compound	space group	case	theory	remark	result	lab value
YScGa₂	Amm2, No. 38	-	PBEsol	-	aggregate shear-wave velocity VS 2.900 km s⁻¹; θD^el 345.8 K	-
TiNbMoAl	P4mm, No. 99	-	PBEsol	without LO-TO splitting	highest Γ-point phonon frequency 312 cm⁻¹	-
NbRuAs	F4̄3m, No. 216	-	r2SCANh	-	volume 17.2 Å3/atom	-
Cu₆AsN	Fm3̄m, No. 225	-	BLYP	-	electron band mass 0.35 mₑ	-
Cu2InAlTe4	I-4	-	WC	doubtful: it includes the strain energy of another functional's geometry	E_f -0.24 eV/atom	-
CaCuAl₆	P4/mmm, No. 123	-	r²SCAN	-	E_f -0.22 eV/atom	-
MgCdZn₂Te₄	R3m, No. 160	-	LDA	-	volume 30.2 Å3/atom	-
TaPd₅	Cmmm, No. 65	-	r2SCAN+D3(BJ)+SOC	-	density of states within about 0.2 eV of the Fermi energy 0.480 states/eV per atom	-
LaAuZnAs2	P3m1	-	PBEsol	-	computed bandgap energy 0.00 eV	-
In₂TiAlSb₂P₂	P1, No. 1	-	PBEsol	-	net magnetization 0.11 Bohr magnetons per atom	-
Hf₃MoN₄	I4/mmm, No. 139	-	PBEsol	-	C33 685.9 GPa; C44 84.88 GPa; Poisson's ratio (Hill) 0.300; longitudinal acoustic velocity (polycrystalline average) 6.082 km s⁻¹; aggregate shear-wave velocity VS 3.249 km s⁻¹; θD^el 485.1 K	-
BaBeGeO4	Cm	on the lattice of BaBeSiO4	DD-PBE0	-	computed direct gap Eg,dir 7.324 eV	-
BaAgAuF6	C2	-	r2SCAN-L	doubtful: it includes the strain energy of another functional's geometry	E_f -2.09 eV/atom	-
BeAg₂I₃Br	Cm, No. 8	-	PBEsol	without LO-TO splitting	highest Γ-point phonon frequency 479 cm⁻¹	-
Sn₂GeSi₉	P3m1, No. 156	-1.2% [0001] uniaxial strain	GFN1-xTB (tight binding)	-	volume 23.4 Å3/atom	-
TaB	Cmcm	-0.8% biaxial strain in the (001) plane	LDA	-	density of states within about 0.2 eV of the Fermi energy 0.201 states/eV per atom; average vF 6.774 10⁵ m/s; ΔE vs. the undeformed cell 2.884 meV atom⁻¹; average in-plane stress (tensile positive) -5.395 GPa	-
CsRbLiRhBr₆	P3m1, No. 156	biaxially strained by +1.5% in the (112̄0) plane	mBEEF	-	computed direct gap Eg,dir 2.184 eV	-
Ta₃In	P4/mmm, No. 123	-	optB88-vdW	-	density of states within about 0.2 eV of the Fermi energy 0.580 states/eV per atom; average vF 3.553 10⁵ m/s; shear modulus (VRH average) 71.39 GPa; Hill-averaged Young's modulus 185.7 GPa; C11 234.5 GPa; C12 140.7 GPa	-
Al5P3Sb2	R3m	-	r2SCAN+SOC	-	computed bandgap energy 0.27 eV	-
Sc₄P₃S	Cmmm, No. 65	-	HSE06	-	lowest zone-centre optic mode frequency (negative when imaginary) 148.8 cm⁻¹	-
h-BN-type magnesium oxide	-	at 2 GPa	PBEsol	-	volume 10.9 Å3/atom	MgO (Fm-3m) at ambient pressure: volume 9.35 Å³/atom (300 K, diffraction)
VRh	P4/mmm	-	r²SCAN	-	E_f -0.40 eV/atom	-
ZrSnO₄	I4̄m2, No. 119	biaxially strained by +1.6% in the (001) plane	r²SCAN	without LO-TO splitting	highest Γ-point phonon frequency 672 cm⁻¹	-
Al₆P₂AsSb₃	P3m1, No. 156	-	PBEsol	without LO-TO splitting	highest Γ-point phonon frequency 429 cm⁻¹	-